When CaSnCl6 (R-3) (constrained to the CaTiCl6 lattice) is calculated with DFT-LDA, the elastic constant C33 is 69.42 GPa, the elastic constant C44 is 24.32 GPa, the Poisson's ratio (Hill) is 0.339, the longitudinal acoustic velocity (polycrystalline average) is 4.786 km s⁻¹, the transverse sound velocity vt of the polycrystalline aggregate is 2.360 km s⁻¹ and the θD from elastic constants is 279.5 K.
When Al6S2OSe6 (Imm2) is calculated with GW (G0W0 from r2SCAN), the calculated direct band gap is 4.519 eV.
When CBr4N2S3 (Pna21) (at 1 GPa) is calculated with r2SCAN+D4, the V/N is 22.4 Å³ per atom.
We ran r2SCAN meta-GGA on Au2Sn3Pb (Pn-3m) and found that its unit cell dimension a is 6.784 Å, its crystallographic density Dx is 10.18 g cm⁻³ and its mean distance to the closest neighbouring atom is 2.937 Å.
When α-NiMoO4 (+2.4% equibiaxial strain in (001), other strain components zero) is calculated with DFT (PBEsol), the me* is 1.66 mₑ.
We ran evGW@r2SCAN on ZnInGaSe3Te (P1) (P1 atomic arrangement with 50% mixed pairs) and found that its calculated band gap is 2.03 eV.
We ran DFT (PBEsol) on CuPt (Pmma) and found that its enthalpy of formation is -0.09 eV/atom.
We ran r2SCAN meta-GGA on MgP2O6 (C2/m) and found that its threshold energy for strong absorption (10 per micrometer) is 7.602 eV, its reflectivity at 589 nm is 6.039 %, its real refractive index (589 nm) is 1.652, its k at 589 nm is 0.000, its real refractive index (193 nm) is 1.873 and its k at 193 nm is 0.046. Experimentally, MgP2O6 (amorphous) has a refractive index of 1.4974 (at 546.1 nm).
We ran PET-OMAD-S (machine-learned potential) on SrAgAs (P-6m2) and found that its Hill shear modulus is 30.15 GPa, its E_VRH is 76.11 GPa, its elastic constant C11 is 125.6 GPa, its elastic constant C12 is 51.26 GPa, its elastic constant C13 is 18.71 GPa and its elastic constant C33 is 77.04 GPa.
We ran r2SCAN+D3(BJ)-ATM on Sr2Zr3O8 (C2/m) and found that its me* is 1.28 mₑ.
We ran DFT (PBEsol) on Nb4Ir4Ga2BiSb (I-4) and found that its V/N is 18.9 Å³ per atom.
We ran r2SCAN+D3(BJ) on MgTiO3 (P4mm) and found that its enthalpy of formation is -3.04 eV/atom. In the lab, MgTiO3 (R-3) shows a formation enthalpy of -1570 kJ/mol, or -3.26 eV/atom (298 K, Kubaschewski's thermochemical tables).
We ran r2SCAN meta-GGA on BaBi2Ga2O7 (R32) and found that its calculated direct band gap is 3.747 eV.
We ran DFT (PBEsol) on YTaN2O (P4mm) (P = 10 GPa) and found that its V/N is 12.5 Å³ per atom.
We ran LDA (VWN) on LaNa3Te3 (R-3) and found that its calculated band gap is 2.12 eV.
We ran MACE-MPA-0 (machine-learned potential) on EuNiGa6 (P4/mmm) and found that its bulk modulus B is 63 GPa.